Computed values

Ca2NCl (R-3m) was studied in PBE, where its theoretical minimum direct band gap equals 2.319 eV.
Within PBE+D3, a nanosheet of Bi2SSeTe (R3m) (2 layers) is found to have a theoretical minimum direct band gap of 0.757 eV.
A nanosheet of SnGeSe2 (Pmc2_1) (3 layers) was studied in rev-vdW-DF2, where its theoretical minimum direct band gap equals 0.645 eV.
Within revPBE, Pb2SSe (R-3m) is found to have a theoretical minimum direct band gap of 0.281 eV. Experiment gives PbS0.5Se0.5 (alloy, Fm-3m) a band gap of 0.33 eV (300 K).
Within HSE06, the (11-20) surface of Al2CS (R3m) (5.2 Å film) is found to have a theoretical minimum direct band gap of 0.764 eV.
Within HSE06@PBE, a nanosheet of MoWTe4 (C2/m) (2 layers) is found to have a theoretical minimum direct band gap of 1.492 eV.
Within HSE06@PBE, the (010) surface of baddeleyite-type HfO2 (5.2 Å film) is found to have a theoretical minimum direct band gap of 3.437 eV. When bulk HfO2 (monoclinic, P21/c) is measured, the smallest direct gap is 5.61 eV (powder, 300 K, diffuse reflectance).
Within PBE, the (110) surface of zinc blende ZnSe (6.0 Å film) is found to have a theoretical minimum direct band gap of 2.076 eV. Measurements on bulk ZnSe (F-43m) find a band gap of 2.69 eV (bulk, UV-Vis absorption).
The (100) surface of Pb3STe2 (I4/mmm) (8.9 Å film) was studied in r2SCANh, where its theoretical minimum direct band gap equals 1.359 eV.
Within rSCAN, the (100) surface of Al3As2Sb (Imm2) (8.3 Å film) is found to have a theoretical minimum direct band gap of 1.544 eV.
Within HSE06@PBE, the (111) surface of cubic CdF2 (15.8 Å film) is found to have a theoretical minimum direct band gap of 5.328 eV. In the lab, bulk CdF2 (Fm-3m) shows a smallest direct gap of 8.4 eV.
Within HSEsol, a (11-20) slab of YNaF4 (about 8 Å thick ({110} on the underlying cubic axes), with Tl for the outermost Y) is found to have a theoretical minimum direct band gap of 5.671 eV.